formula & symmetry & system & method & remark & result & experimental value \\
\hline
Ba2InPO6 & P4/mmm & - & PBE & - & density 6.215 g/cm³; mean distance to the nearest neighbour 2.072 Å; lattice constant a 4.127 Å; lattice constant c 8.100 Å; mean distance from the P site to its 2 nearest neighbours 1.574 Å & - \\
beta-copper(I) chloride & - & - & PBE & - & lattice constant a 3.814 Å; lattice constant c 6.319 Å; density 4.130 g/cm³; mean distance to the nearest neighbour 2.330 Å & a = 3.91, c = 6.42 Å (high-temperature form, above 412 C); CuCl (cubic, F-43m): density 4.14 g/cm³ (298 K) \\
palladium (Pd) & - & +1% biaxial strain in the (001) plane & PBEsol & - & volume 14.6 Å³/atom & unstrained Pd (Fm-3m): volume 14.75 Å³/atom (diffraction) \\
NbW$_{5}$ & Cmmm & at 6 GPa & PBE & - & density of states within about 0.2 eV of the Fermi level 0.409 states/eV per atom & - \\
HfZrGe2O8 & I-4m2 & - & HSE06 & - & computed smallest direct gap 6.238 eV & - \\
cubic barium sulfate & - & - & PBEsol & - & computed band gap 4.57 eV & - \\
ordered Si$_{0.5}$Ge$_{0.5}$ & P$\bar{3}$m1 & - & LDA & - & bulk modulus 82 GPa & - \\
carbon (C) & R$\bar{3}$m & +0.8% biaxial strain in the (0001) plane & GFN1-xTB (tight binding) & - & volume 8.8 Å³/atom & unstrained C (Fd-3m): volume 5.67 Å³/atom (313 K, diffraction) \\
KLaHfTiO$_{6}$ & F$\bar{4}$3m & - & r2SCAN & - & lattice constant a 7.997 Å; density 6.498 g/cm³; mean distance to the nearest neighbour 2.136 Å; shortest distance from K to its first shell of neighbours 2.828 Å; longest distance from K to its first shell of neighbours 2.828 Å & - \\
trigonal selenium & - & - & HSE06 & - & computed band gap 1.62 eV & band gap 1.8 eV (grey (trigonal)) \\
WIrO$_{6}$ & P4/mmm & +2.4% uniaxial strain along [001] & AM05 & - & computed band gap 0.00 eV & - \\
ordered Sn$_{0.5}$Ge$_{0.25}$Si$_{0.25}$ & P$\bar{4}$m2 & - & PBE+D3(BJ) & without LO-TO splitting & top optical phonon 322 cm-1 & - \\
Ga$_{2}$AlAs$_{3}$ & P3m1 & +2% uniaxial strain along [11-20], other dimensions held & PBEsol & - & energy relative to the unstrained cell 3.624 meV/atom; uniaxial stress, positive in tension 2.535 GPa & - \\
Li$_{2}$VCrO$_{4}$ & C2/m & -3% uniaxial strain along [001] & PET-OMat-S (machine-learned potential) & - & volume 9.2 Å³/atom & - \\
Mo4S5Se3 & P3m1 & -1% biaxial strain in the (0001) plane & rev-vdW-DF2 & - & hole mass (harmonic mean over directions) 1.511 m_e; energy relative to the unstrained cell 3.177 meV/atom; mean in-plane stress, positive in tension -2.578 GPa & - \\
Rb3Mn8O17 & Cm & - & PBE+U & - & net moment 0.89 μB/atom & - \\